Task: estimate the DFT (LDA) result for rhombohedral Ge7Si2C in R3m (remark: doubtful: it includes the strain energy of another functional's geometry).
Answer: formation energy per atom 0.29 eV per atom

Experiment gives BiTe (P-3m1) a formation enthalpy of -34 kJ/mol (298 K, EMF of concentration cells).
Q: What does RPA@r²SCAN give for cubic bismuth monotelluride (BiTe) in Fm-3m?
A: The formation energy per atom is -0.01 eV per atom.

Q: What does hybrid DFT (HSE06) give for monoclinic Sr5O4Se in C2/m?
A: The formation energy per atom is -2.57 eV per atom.

Task: estimate the BEEF-vdW result for TaV2Ni6Mg3 in Cmmm.
Answer: formation energy per atom -0.16 eV per atom

Task: estimate the PET-OMat-S (machine-learned potential) result for NbW6Al in R-3m.
Answer: formation energy per atom 0.03 eV per atom

Task: estimate the r²SCAN-L result for tetragonal Hf5AlRh4 in P4/mmm (remark: doubtful: it includes the strain energy of another functional's geometry).
Answer: formation energy per atom -0.71 eV per atom

Task: estimate the rMS-RPBEl result for monoclinic ordered Hf1.5Zr0.5O in C2/m (remark: doubtful: it includes the strain energy of another functional's geometry).
Answer: formation energy per atom -1.68 eV per atom

Task: estimate the r²SCAN+rVV10 result for tetragonal CaPbSn2O6 in P4/mmm (remark: doubtful: it includes the strain energy of another functional's geometry).
Answer: formation energy per atom -2.05 eV per atom

Q: What does DFT (PBEsol) give for monoclinic MoWCoNi2Si4 in C2 (C2 site ordering, fraction of unlike pairs = 0%)?
A: The formation energy per atom is -0.16 eV per atom.

Task: estimate the DFT (PBEsol) result for trigonal Ga2InNAs2 in P3m1.
Answer: formation energy per atom 0.03 eV per atom

Task: estimate the PET-MAD-S 1.6 (machine-learned potential) result for cubic RhAl2 in Fm-3m.
Answer: formation energy per atom -0.67 eV per atom

Q: What does DFT (PBEsol) give for monoclinic NaTiPO5 in C2/c?
A: The formation energy per atom is -2.61 eV per atom.